Simulation summary

crystal; space group; theory; remark; result; experiment
Tb7RhBr12; R-3; HSE06; 4f levels left out; computed E_g (direct) 0.81 eV; -
AgO; P21/c; r2SCANh; -; "computed E_g (direct) 1.07 eV; computed band-gap energy (incl. SOC) 0.79 eV; density ρ 7.60 g/cm3; E_hull (compound itself excluded from the hull) 35 meV atom⁻¹"; band gap = 1.1 eV (upper end of a quoted experimental range), density = 7.483 g/cm³ (298 K)
CuHg2AlS4; I-4; HSE06; -; "computed E_g (direct) 1.38 eV; density ρ 5.86 g/cm3; E_hull (compound itself excluded from the hull) 7 meV atom⁻¹"; -
SBT; I4/mmm; HSE06; -; "computed E_g (direct) 4.02 eV; density ρ 8.94 g/cm3; E_hull (compound itself excluded from the hull) 29 meV atom⁻¹"; SrBi2Ta2O9 (Cmc21): band gap = 3.94 eV (photoconductivity), density = 8.801 g/cm³ (from XRD lattice parameters)
CsIn5S8; C2/m; r2SCAN; -; computed E_g (direct) 1.99 eV; -
ordered ZnSe₀.₂₅S₀.₇₅; R3m; HSE06; -; computed E_g (direct) 2.72 eV; -
GaSiO₃; I4₁/a; HSE06; -; computed E_g (direct) 4.81 eV; -
YAgW₂O₈; C2/m; HSE06; -; "computed E_g (direct) 4.61 eV; computed band-gap energy (incl. SOC) 4.54 eV; density ρ 7.49 g/cm3; E_hull (compound itself excluded from the hull) 3 meV atom⁻¹"; -
NaCaYWO6; P21; HSE06; -; computed E_g (direct) 5.08 eV; -
Ag₃PbF₆; R3̄; HSE06; -; computed E_g (direct) 0.67 eV; -
MnAu₂GeS₄; I4̄; HSE06; -; "computed E_g (direct) 1.23 eV; computed band-gap energy (incl. SOC) 1.12 eV"; -
SrGeTeO₆; P312; HSE06; -; "computed E_g (direct) 5.36 eV; computed band-gap energy (incl. SOC) 5.18 eV"; -